Gd<sub>2</sub>NiIr<sub>3</sub>Si<sub>4</sub> (No. 115) was studied in r2SCAN, where its calculated density equals 10.85 g/cm3, its energy above the convex hull of competing phases equals 19 meV atom⁻¹, its E<sub>coh</sub> equals 6.33 eV atom⁻¹ and its density of states at the Fermi level equals 0.34 per eV per atom. (H<sub>3</sub>O)Cl<sub>3</sub> (No. 8) was studied in r2SCAN+D4, where its magnetization M equals 0.0 Bohr magnetons per atom. NiPd<sub>2</sub> (No. 140) was studied in PBE, where its heat of formation equals 0.1 eV atom⁻¹. Within r2SCAN, Ti<sub>2</sub>ReMn<sub>3</sub> (No. 194) is found to have a mean atomic volume of 14 A^3/atom. Cs<sub>2</sub>InAlH<sub>6</sub> (No. 12) (gap: HSE06, wavelength: 589, thickness: 500) was studied in r2SCAN with independent particles and HSE06's gap, at long wavelengths, where its long-wavelength refractive index (IPA) equals 1.99 and its long-wavelength birefringence in the independent-particle approximation equals 0.544. K<sub>6</sub>OI<sub>2</sub> (No. 225) was studied in r2SCAN+rVV10, where its magnetization M equals 0.0 Bohr magnetons per atom. Experimentally, MgH2 (P42/mnm) has a volume of 10.27 Å³/atom (diffraction). Within r2SCAN, rutile-type magnesium hydride is found to have a mean atomic volume of 10 A^3/atom. Within r2SCAN, V<sub>2</sub>CrBC<sub>2</sub> (No. 63) is found to have a calculated density of 5.80 g/cm3, an energy above the convex hull of competing phases of 91 meV atom⁻¹, an E<sub>coh</sub> of 6.17 eV atom⁻¹ and a density of states at the Fermi level of 0.38 per eV per atom. Within r2SCAN+rVV10, NdSb7Te2 (R-3m) is found to have a mean atomic volume of 31 A^3/atom. Ca3Fe2O5Br2 (Cmmm) was studied in r2SCAN+rVV10, where its calculated density equals 4.00 g/cm3, its energy above the convex hull of competing phases equals 13 meV atom⁻¹ and its E<sub>coh</sub> equals 5.22 eV atom⁻¹. barium magnesium fluoride (No. 88) was studied in r2SCAN0, where its magnetization M equals 0.0 Bohr magnetons per atom. Within r2SCAN, Ce<sub>2</sub>Ni<sub>2</sub>Sn (No. 71) is found to have a mean atomic volume of 21 A^3/atom. Within r2SCAN, ThMnSiO (P4/nmm) is found to have a magnetization M of 0.0 Bohr magnetons per atom. tetragonal Cs2PdI6 (I4/mmm) was studied in PBE, where its calculated band gap E<sub>g</sub> equals 0.6 eV. Fe<sub>3</sub>O<sub>4</sub>F (No. 15) was studied in r2SCAN, where its mean atomic volume equals 11 A^3/atom. Within a learned potential, which relaxed it where DFT didn't, K2MnF5 (C2/m) is found to have a V (MLIP-relaxed) of 18.13 A^3/atom, a formation energy E<sub>f</sub> from a purely MLIP-based relaxation of -2.893 eV atom⁻¹ and an energy above hull after MLIP-only relaxation of 80 meV atom⁻¹. Ba2Sr(PO4)2 (R3m) was studied in r2SCAN+rVV10, where its calculated density equals 5.08 g/cm3, its energy above the convex hull of competing phases equals 16 meV atom⁻¹ and its E<sub>coh</sub> equals 6.00 eV atom⁻¹. Within r2SCAN, Y2NiAu (Amm2) is found to have a calculated density of 8.15 g/cm3, an energy above the convex hull of competing phases of 26 meV atom⁻¹, an E<sub>coh</sub> of 4.72 eV atom⁻¹ and a density of states at the Fermi level of 0.59 per eV per atom. Ba2CrZn2As2O2 (I4/mmm) was studied in r2SCAN, where its mean atomic volume equals 19 A^3/atom. Within r2SCAN+rVV10, BaMnTe2 (P4/nmm) is found to have a mean atomic volume of 34 A^3/atom. Cs2HgSnS4 (Fddd) was studied in PBE, where its heat of formation equals -0.8 eV atom⁻¹. Within PBE, K<sub>3</sub>Al<sub>3</sub>S<sub>4</sub>I<sub>4</sub> (No. 5) is found to have a mean atomic volume of 45 A^3/atom. Rb<sub>2</sub>CuP<sub>3</sub>S<sub>9</sub> (No. 4) was studied in HSEsol, where its calculated band gap E<sub>g</sub> equals 3.3 eV. In experiments on CsAu (CsCl type, Pm-3m), the optical gap is 2.6 eV (298 K). cesium auride (No. 62) (start: r²SCAN) was studied in GW (G₀W₀@r2SCAN), where its calculated band gap E<sub>g</sub> equals 1.4 eV. Within PBE, Cs<sub>3</sub>MoF<sub>6</sub> (No. 166) is found to have a mean atomic volume of 40 A^3/atom. MnSbO4 (P2/c) was studied in PBEsol, where its maximum atomic magnetic moment μ<sub>max</sub> equals 3.05 Bohr magnetons, its magnetization equals 0.00 T, its modulus of the electron spin polarization P(E<sub>F</sub>) equals 0.0 % and its magnetic energy difference ΔE = E<sub>other</sub> − E<sub>FM</sub> (lowest-energy other order) equals -63 meV per magnetic atom. In experiments on GeS (orthorhombic, Pnma), the formation enthalpy is -69 kJ/mol. Within PBE, germanium monosulfide (No. 160) is found to have a heat of formation of -0.2 eV atom⁻¹. TlAl<sub>4</sub>As<sub>5</sub> (No. 82) was studied in r2SCAN+rVV10, where its mean atomic volume equals 24 A^3/atom. Within r2SCAN+rVV10, NiZrF6 (R-3) is found to have a heat of formation of -3.4 eV atom⁻¹. In experiments on KMnO4 (Pnma), the formation enthalpy is -813 kJ/mol (298 K). Within r2SCAN, KMnO4 (C2/c) (no spin) is found to have a heat of formation of -1.6 eV atom⁻¹. RbAuSe<sub>3</sub> (No. 15) was studied in r2SCAN+rVV10, where its calculated density equals 5.82 g/cm3, its energy above the convex hull of competing phases equals 63 meV atom⁻¹ and its E<sub>coh</sub> equals 3.04 eV atom⁻¹. Within r2SCAN+D3, OH<sub>2</sub>SCl<sub>4</sub> (No. 1) is found to have a calculated density of 2.02 g/cm3.